DFT results

In experiments on unstrained BP (F-43m), the volume is 11.68 Å³/atom (diffraction). Calculations on zincblende boron phosphide [F-43m] (-1.5% uniaxial strain along [111]) with DFT-PBEsol yield a mean atomic volume of 11.4 Å³/atom.

Calculations on Ta5W2C7 [R-3m] (at 5 GPa) with DFT-PBE yield a theoretical E_gap of 0.00 eV.

With PET-OMAD-S (machine-learned potential), we obtain for SrN2 (strontium diazenide) [I4/mmm] an enthalpy of formation of -0.66 eV atom⁻¹.

With DFT (LDA), we obtain for InCuH2O2 [C2] a mean atomic volume of 10.8 Å³/atom.

With PBE+U, we obtain for Cd3Cr2O7 [Cmcm] a theoretical band gap on the k-point mesh, which may exceed the true gap (0 if below 0.1 eV) of 0.65 eV.

Calculations on BaZrAu4Al4 [P4mm] (at 6 GPa) with DFT-PBE yield a unit-cell edge length a of 4.315 Å, a c-axis length of 10.48 Å, a density ρ of 9.570 g/cm3, an avg. NN distance r_NN of 2.648 Å, a shortest center-to-vertex distance in the Zr coordination polyhedron of 3.249 Å and a maximum distance from Zr to its first-shell neighbors of 3.271 Å.

With r²SCAN+rVV10, we obtain for ordered Sn0.25Si0.75O2 [C2/m] (on the lattice of GeSi3O8) a theoretical E_gap of 4.87 eV.

When ZrO2 (phase not stated) is measured, the formation enthalpy is -1090 kJ/mol (298 K). With DFT-PBEsol, we obtain for ZrO2 [I4/m] an enthalpy of formation of -3.42 eV atom⁻¹.

With PET-OMAD-S (machine-learned potential), we obtain for HfTiN [Pmn2_1] (-1.2% biaxial strain in the (010) plane) an energy relative to the unstrained structure of 3.364 meV per atom and a direction-averaged in-plane stress σ_ip (positive for tension) of -3.176 GPa.

Calculations on Mn3Ni3AsP2 [P-6] with DFT-PBE (remark: not the ground state) yield a magnetic moment of 0.81 Bohr magnetons per atom.

With r²SCAN+rVV10, we obtain for MoReTe4 [P-6m2] a magnetic moment of 0.16 Bohr magnetons per atom.

Calculations on CdNiO2 [P3m1] (on the lattice of CdZnO2) with DFT (LDA) yield an avg. NN distance r_NN of 1.977 Å and a mean distance d_avg of the 4 nearest atoms from the Ni site of 1.955 Å.